| Compound | Symmetry | Case | Functional | Remark | Calculated E_gap [eV] | observed |
|---|---|---|---|---|---|---|
| BeMg₃S₂SeTe | Cm | uniaxial strain ∥ [010]: +1.6% | DD-r2SCANH+SOC | - | 4.15 | - |
| BaO₃ | Aea2 | - | vdW-DF3-opt2 | - | 2.29 | - |
| As₃Ba | C2/m | (001)-plane biaxial strain: +0.8% | HSE06 hybrid DFT | doubtful | 0.23 | - |
| MgNi2Al | P63/mmc | - | HSEsol | - | 0.00 | - |
| CdSe₄Zn₃ | P-43m | - | HSE06 hybrid DFT | - | 2.14 | CdSe4Zn3 (alloy, F-43m): band gap 2.46 eV (film, 15 K, photoluminescence) |
| GaMg₆Pd₂ | P-3m1 | - | HSE06 hybrid DFT | - | 0.00 | - |
| CHf₂N₂Zr | P3m1 | uniaxial strain ∥ [11-20]: +1.5% | HSE06 hybrid DFT | - | 0.00 | - |
| B1-MoN | - | - | HSE06 hybrid DFT | - | 0.00 | band gap 0 eV (B1, a metal, no gap) |
| Cd₂S₃SeZn₂ | Cmm2 | +3.6% strain along [010], no Poisson relaxation | BEEF-vdW | - | 0.97 | - |
| weberite-type O₇TaY₃ | C222₁ | - | HSEsol | - | 5.19 | - |
| ScCo2Sn | Fm-3m | at 20 GPa | PBEsol+DMFT | - | 0.00 | - |
| Br₂Cl₂In₂Sr | C2/m | - | HSE06 hybrid DFT | - | 3.48 | - |
| Cd₃HgTe₄ | Pmm2 | - | r2SCAN+rVV10 | - | 0.72 | Cd0.75Hg0.25Te (alloy, F-43m): optical gap 1.15 eV (film, electrodeposited as x = 0.72, annealed at 300 C with Hg loss, optical absorption) |
| B1 OZn | - | - | evGW@r2SCAN | - | 3.41 | OZn (P63mc): band gap 3.2 eV (bulk) |
| BiNbRu | F-43m | - | r2SCAN meta-GGA | - | 0.65 | - |
| AlGa₃P₃Sb | Cm | - | DD-r2SCANH | - | 1.45 | - |